Computed values

According to HSE06@PBE, the (110) facet of diamond (C) (film thickness: 5.0 Å, termination: H) has an ionisation energy of 4.10 eV.

According to DFT (PBEsol), orthorhombic NaBiS₂ [Fdd2] has a theoretical E_g of 0.76 eV. Measurements on NaBiS2 (alloy, Fm-3m) find a band gap of 1.4 eV (nanostructure, optical absorption).

At the PET-OMAD-S (machine-learned potential) level, the (11-20) surface of In2NAs [R3m] (7.7 Å film) shows a surface energy γ of 0.38 J/m2.

At the DFT (PBE) level, the tetragonal YSc₂InN₄ (100) surface [I-4m2] (11.7 Å thick layer) shows an ionisation energy of 3.73 eV.

At the DFT-LDA level, a sheet of TaS2 [R-3m] (2 layers) shows a work function φ of 5.34 eV. When TaS2 (P63/mmc) is measured, the work function is 5.6 eV.

According to r2SCAN+rVV10, the orthorhombic CaAg (001) surface [Cmcm] (9.4 Å thick layer) (remark: doubtful: it includes the strain energy of another functional's geometry) has a surface energy γ of 0.84 J/m2.

At the DFT (PBEsol) level, a neutral W vacancy (site 1 of 2) in WSiC2 [P3m1] (under -0.5% of biaxial strain in the (0001) plane (on the ordered crystal's own axes), 32-atom cell) shows an average DOS within approximately ±0.4 eV of the Fermi level of 0.358 states/eV per atom.

According to SCAN, the GaP (110) surface (7.7 Å thick layer) has a theoretical min. direct gap of 2.117 eV. When bulk GaP (F-43m) is measured, the smallest direct gap is 2.76 eV (E0 transition).